First-principles data

Task: estimate the BEEF-vdW result for Ni substituting for Ag in Au3Ag2In3 [P63/mcm] (1 in 8) (remark: doubtful: it includes the strain energy of another functional's geometry).
Answer: substitution energy E$_{sub}$ 0.58 eV

Task: estimate the DFT (PBEsol) result for the (11$\bar{2}$0) facet of Mo$_{3}$Ru$_{5}$ [#187] (film thickness 4.1 Å).
Answer: work function φ 4.27 eV

Q: What does CAM-B3LYP give for a Pt dopant on a W site (Pt$_{\mathrm{W}}$) in hexagonal tungsten trioxide [#191] (11.1% Pt substitution)?
A: The net spin magnetization integrated over the cell is 2 μB.

Q: What does vdW-DF2 give for La$_{3}$Pd$_{2}$Sn$_{4}$ [#12]?
A: The N(E) within ~0.4 eV of E$_{F}$ is 0.608 states/eV per atom.

Q: What does DFT (PBEsol) give for the neutral Si vacancy (V$_{\mathrm{Si}}$) (10-fold site) in Mo$_{3}$Si$_{4}$ [#139] (35 atoms/cell)?
A: The N(E) within ~0.4 eV of E$_{F}$ is 0.339 states/eV per atom.

Task: estimate the HSE06 hybrid DFT result for ordered TaMo0.5W0.5Ir3Co3 [Imm2] (remark: doubtful: it includes the strain energy of another functional's geometry).
Answer: formation enthalpy -0.08 eV/atom

Q: What does DFT-LDA give for Cd4S2TeSe [I-4]?
A: The mean atomic volume is 26.6 Å³ per atom.

Q: What does r2SCAN meta-GGA give for Ge substituting for Bi (6-fold site) in pilsenite (Bi4Te3) [R-3m] (1 in 16)?
A: The unit-cell parameter a is 4.427 Å, the length of lattice vector c is 43.76 Å, the mean dopant-site bond length (CN = 6) is 3.095 Å and the per-atom volume change ΔV/V$_{0}$ is -1.589 %.

Task: estimate the HSE06 hybrid DFT result for TaNbNi [#70] (remark: doubtful: it includes the strain energy of another functional's geometry).
Answer: formation enthalpy -0.15 eV/atom

Q: What does r2SCAN meta-GGA give for a Cl dopant on a Se site (Cl$_{\mathrm{Se}}$) in Ga$_{2}$Se$_{2}$Te [#109] (site fraction 1/12)?
A: The mean dopant-site bond length (CN = 3) is 2.882 Å and the per-atom volume change ΔV/V$_{0}$ is 0.548 %.

Q: What does r2SCAN meta-GGA give for an As dopant on a Co site (As$_{\mathrm{Co}}$) in MnCo$_{2}$Sn [#225] (site fraction 1/16)?
A: The unit-cell parameter a is 6.037 Å, the mean dopant-site bond length (CN = 8) is 2.755 Å and the per-atom volume change ΔV/V$_{0}$ is 4.430 %.

Q: What does r²SCAN+SOC give for an Au dopant on an Ag site (Au$_{\mathrm{Ag}}$) in SrAgZn$_{2}$In [#5] (site fraction 1/5)?
A: The N(E) within ~0.4 eV of E$_{F}$ is 0.469 states/eV per atom.

Task: estimate the HSE06 hybrid DFT result for the (010) facet of NaNiO$_{2}$ (sodium nickel oxide) [#59] (film thickness 11.3 Å).
Answer: work function φ 4.72 eV

Task: estimate the DFT (PBEsol) result for InSb$_{2}$O$_{4}$Br [#123].
Answer: theoretical max. energy gap near E$_{F}$ 0.815 eV and theoretical HOMO-LUMO energy gap ΔE$_{HL}$ 0.815 eV

Task: estimate the SevenNet-l3i5 (machine-learned potential) result for TaW$_{3}$GeSi$_{7}$ [#99].
Answer: C44 106.3 GPa and Poisson's ratio (Voigt–Reuss–Hill average) 0.310

Q: What does DFT-LDA give for the (001) facet of CsTl$_{2}$NbTe$_{4}$ [#121] (film thickness 9.0 Å)?
A: The EA is 3.78 eV.

Task: estimate the PBEsol+U result for O substituting for F (site 2 of 2) in Ag2MnF6 [C2/m] (16.7% O).
Answer: net spin magnetization integrated over the cell 2 μB and maximum local spin moment 2.900 μB

Task: estimate the mBEEF result for a N dopant on a C site (N$_{\mathrm{C}}$) in Hf$_{2}$TlC MAX phase (site fraction 1/8) (remark: doubtful: it includes the strain energy of another functional's geometry).
Answer: substitution energy E$_{sub}$ -1.37 eV

Task: estimate the HSE06+D3 result for a 2D sheet of Ta$_{2}$Cr$_{2}$O$_{11}$ [#166] (1-layer slab).
Answer: ionization potential (IP) 9.44 eV

Q: What does vdW-DF-cx give for a neutral native Te interstitial (Te$_{\mathrm{i}}$) in LaAuSTe [#57] (32 atoms/cell)?
A: The theoretical max. energy gap near E$_{F}$ is 0.684 eV and the theoretical HOMO-LUMO energy gap ΔE$_{HL}$ is 0.684 eV.

Q: What does r2SCAN meta-GGA give for Sn6Ge2TeSe7 [I4/mmm]?
A: The crystallographic density D$_{x}$ is 6.011 g cm⁻³, the mean distance to the closest neighbouring atom is 2.927 Å, the unit-cell parameter a is 5.972 Å, the length of lattice vector c is 23.83 Å, the average bond length from Te to its 6 closest atoms is 3.006 Å and the average bond length from Se to its 6 closest atoms is 2.981 Å.

Q: What does r²SCAN+D3(BJ) give for a 2D sheet of WMoSe$_{2}$Te$_{2}$ [#8] (3-layer slab) (remark: doubtful)?
A: The EA is 3.91 eV.

Task: estimate the r²SCAN+SOC result for the (001) facet of Au$_{3}$Cu$_{2}$ [#12] (film thickness 4.5 Å) (remark: doubtful: the k-mesh, or the interpolation on it, may be too coarse).
Answer: N(E) within ~0.2 eV of E$_{F}$ 0.270 states/eV per atom

Task: estimate the HSE06 hybrid DFT result for the (110) facet of IrCo$_{2}$Al [#123] (film thickness 9.2 Å).
Answer: work function φ 4.35 eV

Q: What does SevenNet-l3i5 (machine-learned potential) give for BaZn$_{2}$Al [#166]?
A: The bulk elastic modulus is 35 GPa.

Q: What does r2SCAN meta-GGA give for the (110) facet of Nb$_{2}$IrPd [#123] (film thickness 7.9 Å)?
A: The N(E) within ~0.2 eV of E$_{F}$ is 0.816 states/eV per atom.

Q: What does DFT (PBEsol) give for TiWRu6Al4 [Pmmm]?
A: The mean atomic volume is 13.6 Å³ per atom.

Task: estimate the DFT-LDA result for a 2D sheet of PbZnO$_{2}$ [#99] (2-layer slab) (remark: doubtful).
Answer: work function φ 4.39 eV

Task: estimate the DFT (PBEsol) result for neutral antisite Si on the Sn sublattice (Si$_{\mathrm{Sn}}$) (site 2 of 4) in Sn$_{4}$SiGe$_{5}$ [#8] (vs. pure elements, 30 atoms/cell).
Answer: formation enthalpy 0.13 eV

Task: estimate the r²SCAN+rVV10 result for Rb$_{2}$CdSe$_{2}$O$_{6}$ [#166].
Answer: theoretical max. energy gap near E$_{F}$ 4.550 eV and theoretical HOMO-LUMO energy gap ΔE$_{HL}$ 4.550 eV
In the lab, it shows a band gap of 4.75 eV (powder, UV-vis diffuse reflectance).

Task: estimate the DFT-LDA result for Ta2W2S7Te [P3m1].
Answer: N(E) within ~0.4 eV of E$_{F}$ 0.364 states/eV per atom

Q: What does DFT-LDA give for the neutral Al vacancy (V$_{\mathrm{Al}}$) in Sc$_{3}$AlN$_{2}$ [#194] (48 atoms/cell)?
A: The N(E) within ~0.4 eV of E$_{F}$ is 0.403 states/eV per atom.